Simulation summary

Crystal	Symmetry	System	Theory	Remark	Result	lab value
rhombohedral ordered Ga0.5Sc0.5N	R3m	on the lattice of GaAlN2	PET-OMat-S (machine-learned potential)	without LO-TO splitting	highest optical phonon frequency at Γ 765 cm-1	-
Cs3Bi2Br9	P-3m1	+4.5% uniaxial strain along [1-100]	PBE+D4	-	calculated direct band gap 2.447 eV	unstrained Cs3Bi2Br9 (P-3m1): band gap 2.5 eV
C	R-3m	+1.6% biaxial strain in the (0001) plane, other dimensions held	rev-vdW-DF2	-	mean nearest-neighbour (NN) spacing 1.446 Å; min. C–1NN distance 1.446 Å; largest C–ligand distance in the first coordination shell 1.446 Å	-
rhombohedral GeZrO4	R-3m	-	DFT-r2SCAN	-	average volume per atom 10 Å³ per atom	GeZrO4 (I41/a): volume 10.41 Å³/atom (diffraction)
monoclinic ordered Si0.5Ge0.5	Cm	+3.6% biaxial strain in the (001) plane	SevenNet-0 (machine-learned potential)	-	energy relative to the unstrained structure 19.57 meV atom⁻¹; mean in-plane stress σ_∥ (positive = tensile) 3.819 GPa	-
trigonal LaVBiO6	P-31c	-	DFT-r2SCAN	-	maximum atom-resolved spin moment 0.290 μB	-
In5AlP4As2	Cm	-	HSE06@PBE	-	calculated E_gap 1.4 eV	-
AgInSb2	C2/m	-	DFT-r2SCAN	-	electronic density of states near the Fermi level (within about 0.2 eV) 0.483 states/eV per atom; average electron speed at the Fermi level 9.752 10⁵ m/s	-
cubic ordered Sc0.75Ga0.25N	Pm-3m	-	DFT-PBE	-	volumetric mass density 4.845 g/cm3; mean nearest-neighbour (NN) spacing 2.235 Å; cell parameter a 4.470 Å; ⟨d⟩ from the Ga site to its 6 NNs 2.235 Å	-
tetragonal InSi2SbO8	I-4m2	-	DFT-HSE06	-	calculated direct band gap 2.894 eV	-
beta-quartz germanium dioxide	P6222	-	DFT-r2SCAN	doubtful: it includes the strain energy of another functional's geometry	energy per atom referenced to the I-4m2 structure 52.83 meV atom⁻¹	-
tetragonal TiNbO4	P-4m2	at 6 GPa	DFT-PBEsol	-	average volume per atom 10 Å³ per atom	-
rhombohedral SrTi2HfO6	R32	-	BLYP	-	electronic density of states near the Fermi level (within about 0.2 eV) 0.403 states/eV per atom; DOS spin polarization near E_F 51.01 %; maximum atom-resolved spin moment 0.649 μB	-
tetragonal CaMgNH	I41md	-	DFT-PBE	-	energy relative to the I-4m2 ordering -19.41 meV atom⁻¹	-
tetragonal ordered ZnTe0.5S0.5	P-4m2	-	DFT (LDA)	-	effective mass of electrons 0.09 m_0	-
NaCoZr2F11	C2/m	-1% uniaxial strain along [010]	DFT-PBEsol	doubtful	energy relative to the unstrained structure 0.622 meV atom⁻¹	-
orthorhombic Fe3PtNi8	Pmmm	-	PET-OMat-S (machine-learned potential)	without LO-TO splitting	highest optical phonon frequency at Γ 270 cm-1	-
HfZr3Si2Ge2	Pm	-	PET-MAD-S 1.6 (machine-learned potential)	-	average volume per atom 18 Å³ per atom	-
monoclinic ordered K0.5Na0.5HTe	Pm	+3.6% uniaxial strain along [010]	WC	-	average volume per atom 26 Å³ per atom	-
TiPd2Ir	Fm-3m	-	DFT-PBE	-	electronic density of states near the Fermi level (within about 0.2 eV) 0.889 states/eV per atom; average electron speed at the Fermi level 2.777 10⁵ m/s	-
La4Hf3O12	R-3	-	MACE-MPA-0 (machine-learned potential)	-	c44 74.62 GPa; ν (Hill average) 0.287; polycrystalline P-wave velocity 5.466 km s⁻¹; S-wave velocity of the polycrystalline material 2.987 km s⁻¹; Debye temperature Θ_D from the average sound velocity 413.7 K	-
tetragonal MgAl2HfO6	P4/mmm	-	MACE-MPA-0 (machine-learned potential)	-	lowest Γ-point phonon frequency excluding acoustic modes (imaginary reported as negative) -199.7 cm-1	-
Hf4SSe6Te	P3m1	-	rev-vdW-DF2	-	formation energy per atom -1.4 eV/atom	-
tetragonal Al5GaN6	P4/mmm	-	DFT-r2SCAN	-	volumetric mass density 4.741 g/cm3; mean nearest-neighbour (NN) spacing 2.011 Å; cell parameter a 2.876 Å; unit-cell edge length c 12.22 Å; ⟨d⟩ from the Ga site to its 6 NNs 2.057 Å	-